When rhombohedral AuGaTe$_2$ (space group #160) (on the lattice of AuInTe2) is calculated with PW91, the mean carrier speed at the Fermi energy is 3.671 10⁵ m/s.

When rhombohedral SnCd$_4$STe$_4$ (space group #160) (on the lattice of SnGe4STe4) is calculated with rev-vdW-DF2, the electronic DOS in a window of about ±0.2 eV centered on the Fermi energy is 0.234 states/eV per atom.

We ran DFT-PBE on a 2D sheet of PdNb$_2$S$_6$ (+2.4% biaxial strain in its plane) and found that its work function φ is 5.65 eV.

We ran DFT-PBE on NaLuO2 (space group I41/amd) (+1.5% biaxial strain in the (001) plane) and found that its volume is 13.1 Å^3/atom.

When rhombohedral GaIn$_6$P$_7$ (space group #160) (-0.8% biaxial strain in the (0001) plane) is calculated with PBE+D4, the calculated minimum direct band gap is 0.540 eV.

When tetragonal Ge$_3$C (space group #115) is calculated with DFT (r2SCAN), the volume is 17.0 Å^3/atom.

We ran PBE+U on monoclinic Ho$_2$Mn$_3$Sb$_3$O$_{14}$ (space group #12) and found that its volume is 12.4 Å^3/atom.

When galena (PbS) (space group Fm-3m) (-0.5% biaxial strain in the (001) plane) is calculated with DFT-PBE, the lowest optical phonon frequency at Γ (imaginary shown as negative) is 46.75 cm-1.

We ran SevenNet-0 (machine-learned potential) on monoclinic HfZrTi$_2$Si$_4$ (space group #6) (+3.6% biaxial strain in the (001) plane) and found that its volume is 16.8 Å^3/atom.

When cubic InAlAs$_2$ (space group #216) (on the lattice of InAlP2) is calculated with DFT-PBEsol, the mean nearest-neighbour (NN) spacing is 2.422 Å and the average distance from the As site to its 4 nearest neighbors is 2.457 Å.

When tetragonal Sr$_2$FeTaO$_6$ (space group #123) (+0.5% uniaxial strain along [100]) is calculated with DFT (r2SCAN), the volume is 12.7 Å^3/atom. Experimentally, unstrained Sr2FeTaO6 (P21/c) has a volume of 12.57 Å³/atom (diffraction).

When 2H-WSe$_2$ (space group #194) (at 6 GPa) is calculated with PET-OMAD-S+D3(BJ) (machine-learned potential) (remark: without LO-TO splitting), the highest Γ-point phonon frequency is 325 cm-1. Experimentally, WSe2 (P63/mmc) at ambient pressure has a highest zone-centre phonon of 310 cm⁻¹ (resonant Raman scattering).